Simulation summary

crystal & symmetry & case & method & remark & result & measured \\
\hline
calcium iron silver oxide Ca$_{2}$FeAgO$_{6}$ & No. 148 & - & HSE & - & DOS within ~0.2 eV of E$_{F}$ 0.155 states/eV per atom; degree of spin polarisation around E$_{F}$ 6.87 %; maximum local spin moment 3.038 μB & - \\
iridium platinum nickel germanide IrPtNi$_{2}$Ge$_{2}$ & No. 99 & - & MS-B86bl & - & DOS within ~0.2 eV of E$_{F}$ 0.485 states/eV per atom & - \\
InBi intermetallic & No. 129 & +1.6% biaxial strain parallel to (001) & GGA-PBEsol & - & atomic volume 29.4 Å³ per atom & unstrained InBi (P4/nmm): volume 29.88 Å³/atom (diffraction) \\
Na2TeSOF4 & Cm & - & WC & doubtful: it includes the strain energy of another functional's geometry & ΔE$_{f}$ -1.79 eV/atom & - \\
BeCuAgGeSe4 & I-4 & - & MACE-MPA-0 (machine-learned potential) & - & atomic volume 22.2 Å³ per atom & - \\
ZrCuAl intermetallic & No. 194 & - & r²SCAN & - & crystallographic density D$_{x}$ 5.984 g/cm³; mean nearest-neighbour distance 2.613 Å; cell parameter a 4.246 Å; cell parameter along the c axis 6.461 Å; ⟨d$_{NN}$⟩ (Zr site, 14-fold coordination) 2.978 Å & - \\
Ti6Ga2O & Fm-3m & - & PET-OMAD-S (machine-learned potential) & - & bulk modulus K 131 GPa & - \\
TiRh$_{3}$In$_{2}$ intermetallic & No. 123 & - & HSE & doubtful: it includes the strain energy of another functional's geometry & ΔE$_{f}$ -0.82 eV/atom & - \\
strontium tungsten oxide SrW$_{2}$O$_{6}$ & No. 12 & -1% biaxial strain parallel to (001) & r²SCAN & - & atomic volume 13.9 Å³ per atom & - \\
barium titanium oxide Ba$_{3}$Ti$_{2}$O$_{7}$ & No. 139 & - & DD-r²SCANH & - & calculated E$_{g}$ (direct) 3.853 eV & - \\
rubidium telluride Rb$_{2}$Te$_{5}$ & No. 12 & - & GGA-PBEsol & - & arithmetic mean of the Voigt and Reuss shear moduli 8.94 GPa; VRH Young's modulus 23.22 GPa; polycrystalline Poisson's ratio ν (Hill average) 0.299; speed of sound (longitudinal, polycrystalline) 2.478 km s⁻¹; polycrystalline transverse sound velocity 1.328 km s⁻¹; Θ$_{D}$ (elastic) 131.5 K & - \\
ScLa$_{2}$ intermetallic & No. 139 & - & HSE & - & calculated band gap 0.00 eV & - \\